Calculations on Y3ScCu4 (space group P4/mmm) with r2SCAN meta-GGA yield a mean atomic volume of 19.8 A^3/atom.
Calculations on ordered Sn1.5Ge0.5C (space group Imm2) with MACE-MPA-0 (machine-learned potential) yield a mean atomic volume of 20.0 A^3/atom.
Calculations on NbRuRhPt (space group Pmmm) with PET-OMat-S (machine-learned potential) yield a mean atomic volume of 15.1 A^3/atom.
Calculations on Ta2MoSi (space group Ama2) with DFT (PBEsol) yield a mean atomic volume of 15.6 A^3/atom.
Calculations on B4P2BiSb (space group P-4m2) with PET-OMat-S (machine-learned potential) yield a mean atomic volume of 15.3 A^3/atom.
Calculations on NbRh (space group P4/mmm) with DFT (PBEsol) yield a mean atomic volume of 15.3 A^3/atom. When it is measured, the volume is 15.38 Å³/atom (diffraction).
Calculations on HgCd2TeSe2 (space group Cm) with r2SCAN meta-GGA yield a mean atomic volume of 31.2 A^3/atom.
Calculations on S (space group Cmcm) (at 8 GPa) with vdW-DF3-opt1 yield a mean atomic volume of 18.4 A^3/atom. In the lab, S (Fddd) at ambient pressure shows a volume of 25.52 Å³/atom (diffraction).